First-principles data

When InGa$_2$Al$_3$As$_6$ (P3m1) is calculated with DFT (PBEsol), the lowest Γ-point phonon frequency excluding acoustic modes (imaginary reported as negative) is 34.02 cm-1, the direction-averaged lattice contribution to the thermal conductivity at 300 K is 18.69 W/m·K, the κ$_L$ perpendicular to c at 300 K is 22.39 W/m·K and the average lattice thermal conductivity of the isotopically pure crystal at 300 K is 18.83 W/m·K.
When Mg$_5$ZnO$_6$ (P$\bar{6}$m2) (biaxial ε$_∥$ = -1%, (11$\bar{2}$0) plane) is calculated with DFT (PBEsol), the lowest Γ-point phonon frequency excluding acoustic modes (imaginary reported as negative) is 117.5 cm-1, the direction-averaged lattice contribution to the thermal conductivity at 300 K is 29.76 W/m·K, the κ$_L$ perpendicular to c at 300 K is 29.36 W/m·K, the c-axis phonon thermal conductivity κ$_{ph}$ at T = 300 K is 30.56 W/m·K and the average lattice thermal conductivity of the isotopically pure crystal at 300 K is 31.01 W/m·K.
We ran r2SCAN meta-GGA on ordered Mg$_{0.5}$Hg$_{0.5}$Se (R$\bar{3}$m) and found that its lowest Γ-point phonon frequency excluding acoustic modes (imaginary reported as negative) is 59.68 cm-1, its average ε$_∞$ is 6.199 and its orientationally averaged refractive index in the long-wavelength limit is 2.490.
We ran GFN1-xTB (tight binding) on W$_3$S$_5$Te (Cm) (remark: doubtful: it relaxed to a cell whose proportions differ from the given one's by over 8%) and found that its lowest Γ-point phonon frequency excluding acoustic modes (imaginary reported as negative) is 90.46 cm-1.
We ran r2SCAN meta-GGA on wurtzite ZnSe (P63mc) (-4.5% biaxial strain in the (10-10) plane) and found that its lowest Γ-point phonon frequency excluding acoustic modes (imaginary reported as negative) is 45.57 cm-1, its average ε$_∞$ is 6.335 and its orientationally averaged refractive index in the long-wavelength limit is 2.517. When unstrained ZnSe (F-43m) is measured, the electronic permittivity is 5.9. When unstrained ZnSe (zincblende, F-43m) is measured, the refractive index is 2.66 (wavelength within 546-633 nm).
When PNO$_2$F$_6$ (Cmmm) is calculated with HSE06+D3, the lowest Γ-point phonon frequency excluding acoustic modes (imaginary reported as negative) is 35.69 cm-1.
We ran rev-vdW-DF2 on NbRhAl$_2$ (P4/mmm) and found that its lowest Γ-point phonon frequency excluding acoustic modes (imaginary reported as negative) is 135.5 cm-1.
When Cu$_2$TeBr$_6$ (R$\bar{3}$) (+2.4% strain along the [1$\bar{1}$00] axis, no transverse cell relaxation) is calculated with rVV10, the lowest Γ-point phonon frequency excluding acoustic modes (imaginary reported as negative) is 41.11 cm-1.